Simulation summary

Formula; Space group; Case; lab value; Theory; Remark; Result
HgPbF4; P4/mmm; -; -; PBEsol; -; volume 15.5 Å³/atom
ordered In0.5Al0.5P; P3m1; -; In0.5Al0.5P (alloy, F-43m): smallest direct gap = 2.61 eV (film, 6e+17 carriers per cm³, p-type cladding layer in laser structure, photoreflectance); GW (G0W0@PBE); -; theoretical smallest direct gap 2.406 eV
NaCl; -; uniaxial [110] strain of +1.6%, laterally clamped; unstrained NaCl (cubic, Fm-3m): band gap = 8.8 eV; GW (G0W0@PBE); -; theoretical band gap 7.97 eV
beta-W-type Nb3In; -; -; volume = 18.64 Å³/atom (diffraction); PBE; -; volume 18.8 Å³/atom
rock-salt SrTe; Fm-3m; -; -; rev-vdW-DF2; -; "shear modulus (Hill average) 21.83 GPa; Young's modulus (Hill average) 54.05 GPa; elastic constant C11 83.98 GPa; elastic constant C12 9.58 GPa; elastic constant C44 15.05 GPa"
O3-NaRhO2; R-3m; -; a = 3.097, c = 15.527 Å (diffraction); PBEsol; -; "lattice constant a 3.126 Å; lattice constant c 15.28 Å; density 6.083 g/cm³; mean distance to the nearest neighbour 2.142 Å; shortest distance from Rh to its first shell of neighbours 2.063 Å; longest distance from Rh to its first shell of neighbours 2.063 Å"
rock-salt LuS; -; -0.75% equibiaxial strain in (001); -; PBEsol; -; "density 9.327 g/cm³; mean distance to the nearest neighbour 2.634 Å; shortest distance from Lu to its first shell of neighbours 2.634 Å; longest distance from Lu to its first shell of neighbours 2.657 Å; strain normal to the (001) plane 0.128 %"
B2 OsAl; -; -; -; LDA; -; volume 13.1 Å³/atom
TiMo2Pt; P42/mmc; -; -; PET-MAD-S 1.6 (machine-learned potential); -; lowest optical phonon at the zone centre (negative if imaginary) 56.84 cm⁻¹
HgMg2S3; P3m1; -; -; HSE06@PBE; -; theoretical band gap 2.10 eV
YB6; Pm-3m; 2.5 GPa; -; PBEsol; -; volume 9.5 Å³/atom
B2NP; P-4m2; +1.5% uniaxial strain parallel to [001]; -; optB88-vdW; -; "energy relative to the unstrained cell 2.787 meV/atom; uniaxial stress, positive in tension 6.651 GPa"
Li2AgPb; F-43m; -; -; PBEsol; -; bulk modulus 48 GPa
RbW3; Fm-3m; -; -; PET-OMAD-S (machine-learned potential); -; volume 17.7 Å³/atom
AgPt; P-3m1; -; -; PET-OMAD-S (machine-learned potential); without LO-TO splitting; highest zone-center phonon frequency 185 cm-1
YGaN2; P3m1; -2.25% equibiaxial strain in (11-20); -; PBEsol; -; volume 14.3 Å³/atom
ZrSiC2; P3m1; -; -; MACE-MPA-0 (machine-learned potential); -; bulk modulus 146 GPa
rock-salt ZrC; Fm-3m; -; -; RPBE; -; "density of states within about 0.4 eV of the Fermi level 0.166 states/eV per atom; Drude plasma energy (mean over directions) 3.133 eV; resistivity times mean free path, ρλ (mean over directions) 32.35 10⁻¹⁶ Ω m²"
NbP; P-6m2; -; -; optB88-vdW; -; lowest optical phonon at the zone centre (negative if imaginary) 310.5 cm⁻¹
antiperovskite Ca3NSb; -; -2% equibiaxial strain in (111); -; PBEsol; without LO-TO splitting; highest zone-center phonon frequency 339 cm-1
CdO; Fm-3m; at 8 GPa; -; PBE; -; density of states within about 0.2 eV of the Fermi level 0.032 states/eV per atom
cubic BaF2; Fm-3m; at 8 GPa; "BaF2 (Fm-3m) at ambient pressure: a = 6.2 Å (298 K); BaF2 (fluorite, Fm-3m) at ambient pressure: density = 4.83 g/cm³"; PBEsol; -; "lattice constant a 5.929 Å; density 5.589 g/cm³; mean distance to the nearest neighbour 2.567 Å; shortest distance from Ba to its first shell of neighbours 2.567 Å; longest distance from Ba to its first shell of neighbours 2.567 Å; change in volume -9.572 %"
ordered BaTe0.25S0.75; Pm-3m; -; -; revPBE; -; formation energy -2.11 eV/atom
TiTaCu2; Pmmm; -; -; PET-OMat-S (machine-learned potential); without LO-TO splitting; highest zone-center phonon frequency 246 cm-1
BeZn2Se3; I-4m2; -; -; PET-OMAD-S (machine-learned potential); -; "shear modulus (Hill average) 33.38 GPa; Young's modulus (Hill average) 85.89 GPa; elastic constant C11 118.7 GPa; elastic constant C12 28.46 GPa; elastic constant C13 52.63 GPa; elastic constant C33 98.26 GPa"
B1 CaS; -; 3 GPa; CaS (Fm-3m) at ambient pressure: volume = 23.03 Å³/atom (diffraction); PBEsol; -; volume 21.4 Å³/atom
ordered In0.5Ga0.5P; P3m1; -; In0.5Ga0.5P (alloy, F-43m): band gap = 1.85 eV (direct); GW (G0W0@PBE); -; theoretical band gap 1.39 eV
PtRhCu6; P-6m2; -; -; PBEsol; -; "density of states within about 0.2 eV of the Fermi level 0.588 states/eV per atom; shear modulus (Hill average) 46.89 GPa; Young's modulus (Hill average) 130.2 GPa; elastic constant C11 263.0 GPa; elastic constant C12 192.5 GPa; elastic constant C13 131.3 GPa"
IrO2; P42/mnm; +1.2% equibiaxial strain in (001); -; PBEsol; -; "resistivity times mean free path, ρλ (along c) 15.91 10⁻¹⁶ Ω m²; energy relative to the unstrained cell 4.386 meV/atom; mean in-plane stress, positive in tension 5.371 GPa"
D022 NbAl3; I4/mmm; -; -; PBEsol; doubtful; "resistivity from phonons at 300 K (in the basal plane) 22.31 μΩ cm; resistivity from phonons at 300 K (along c) 19.32 μΩ cm; electron-phonon coupling constant λ 0.066; electrons' mean free path at 300 K 43.74 nm"
AlBAs2; P-4m2; +1% uniaxial strain along [100]; -; MACE-MPA-0 (machine-learned potential); -; "energy relative to the unstrained cell 0.596 meV/atom; uniaxial stress, positive in tension 1.042 GPa"
Nb3Sb; Pm-3n; -; highest zone-centre phonon = 264.6 cm⁻¹ (single crystal, 33 K, Raman scattering); PBEsol; without LO-TO splitting; highest zone-center phonon frequency 250 cm-1